First-principles data

According to GGA-PBEsol, titanium(II) oxide in P-6m2 (remark: doubtful) has a near-Fermi-level density of states (DOS, window half-width ≈ 0.2 eV) of 0.032 states/eV per atom. According to GGA-PBEsol, calcium carbodiimide in R-3m (+3% uniaxial strain parallel to [0001]) has an average Poisson strain of -1.136 %. According to GGA-PBEsol, CaRu2Ge2 in I4/mmm has a ρ of 7.253 g/cm3, an average distance from each atom to its closest neighbor of 2.587 Å, a lattice parameter a of 4.225 Å, a length of lattice vector c of 9.939 Å and a Ge-site bond length averaged over the 5 nearest neighbours of 2.458 Å. At the GGA-PBEsol level, cubic perovskite CsCdF3 in Pm-3m (-1% biaxial strain in the (001) plane) shows a min. optical phonon freq. at Γ (imag. as negative) of 78.23 1/cm. At the GGA-PBEsol level, RhCuTi2 in P4/mmm shows a bulk modulus K of 176 GPa. At the HSE06@PBE level, HfSiC2 in P3m1 (-1.6% biaxial strain parallel to (0001)) shows a calculated band gap of 1.61 eV. According to PET-OMAD-S (machine-learned potential), Mo in Im-3m (at 2.5 GPa) has a bulk modulus K of 268 GPa. As measured, Mo (Im-3m) at ambient pressure has a bulk modulus of 261 GPa (fiber). At the GGA-PBEsol level, CsCl-type ruthenium monosilicide (-0.75% uniaxial strain parallel to [110]) (remark: doubtful) shows a near-Fermi-level density of states (DOS, window half-width ≈ 0.2 eV) of 0.123 states/eV per atom. According to GGA-PBEsol, NaNCO in R3m has a mh* (harmonic average over directions) of 2.442 m0, an elastic stiffness constant C11 of 35.15 GPa, an elastic stiffness constant C12 of 13.12 GPa, an elastic stiffness constant C13 of 20.41 GPa and an elastic stiffness constant C33 of 90.89 GPa. According to r²SCAN, TaWMo2 in Cmm2 has a min. optical phonon freq. at Γ (imag. as negative) of 101.7 1/cm. At the vdW-DF-cx level, boron nitride in Fmm2 (-1% biaxial strain parallel to (010)) shows an average volume per atom of 8.5 Å³/atom. In the lab, unstrained BN (F-43m) shows a volume of 5.91 Å³/atom (diffraction). At the optB86b-vdW level, rock-salt YAs in Fm-3m (-4.5% biaxial strain in the (001) plane) shows an average volume per atom of 22.4 Å³/atom. As measured, unstrained YAs (Fm-3m) has a volume of 24.21 Å³/atom (diffraction).